First-principles data

* ordered MgZn₀.₅Cd₀.₅PtO₄ in #44, uniaxial [010] strain of +1%: DFT (PBEsol) (remark: without LO-TO splitting) highest optical phonon frequency at Γ 664 cm-1
* ordered Ta₂.₅Nb₀.₅IrNi₂ in #139: DFT (PBEsol) K_0 242 GPa
* AlB₂P₂As in #119: AM05 harmonic mean of the directional hole effective masses 0.280 mₑ
* Ba₂SrSnO in #123: HSE06 hybrid DFT calculated E_g 0.00 eV
* ordered RbLiTe₀.₅Se₀.₅ in #74, uniaxial [001] strain of -1%: r2SCAN meta-GGA unit cell dimension a 6.789 Å, lattice parameter b 6.831 Å, unit-cell parameter c 15.31 Å, theoretical density 3.661 g/cm^3, avg. NN distance r_NN 2.991 Å, minimum first-shell distance around Te 2.891 Å
* ordered In₀.₇₅Ga₀.₂₅Te₀.₅Se₀.₂₅S₀.₂₅ in #8: r2SCAN+rVV10 atomic volume 31.3 A^3/atom
* Zr₂GaC in #166: DFT (PBEsol) lowest optical phonon frequency at Γ (imaginary shown as negative) 122.4 cm-1, basal-plane ρ_e-ph at 300 K 15.74 uOhm cm, ρ_ph(300 K) along c 50.83 uOhm cm, λ_ep 0.320, electronic mean free path at T = 300 K 8.706 nm
* Cl₃F in #36: HSE06+D3 calculated E_g 4.41 eV
* YAu₃P in #107: PET-OMAD-S (machine-learned potential) atomic volume 18.9 A^3/atom
* InGa3P2Sb2 in C2: DFT-LDA harmonic mean of the directional hole effective masses 0.087 mₑ, enthalpy of mixing ΔH_mix from the I4̄2d end members In₂PSb and Ga₂PSb 9.907 meV/atom
* TlSbF₄ in #5, (001) biaxial strain, ε = -2%: MACE-MPA-0 (machine-learned potential) energy difference ΔE with respect to the unstrained lattice 0.941 meV/atom, average in-plane stress (σ_xx + σ_yy)/2 (tensile > 0) -0.337 GPa
* ordered HgSe₀.₇₅Te₀.₂₅ in #8, same cell size and shape as Cd₄Se₃Te: r2SCAN meta-GGA (remark: without LO-TO splitting) highest optical phonon frequency at Γ 174 cm-1
* NdTeSe₂O in #129: DFT (PBEsol) formation energy per atom -1.53 eV per atom
* NiAu₃ in #123, (001) biaxial strain, ε = -4.5%: EAM (force field) energy difference ΔE with respect to the unstrained lattice 21.70 meV/atom, average in-plane stress (σ_xx + σ_yy)/2 (tensile > 0) -5.713 GPa
* wolframite-type NiMoO4 in P2/c, +2% biaxial strain in the (010) plane: SCAN+rVV10 (remark: not the ground state) maximum spin magnetic moment on a single atom 1.681 μ_B; vs measured: unstrained NiMoO4 (C2/m): ordered moment 1.62 μB (for Ni, 1.5 K, neutron powder diffraction)
* Sr4SbPBr2 in I-4m2, at 4 GPa: r2SCAN meta-GGA atomic volume 30.7 A^3/atom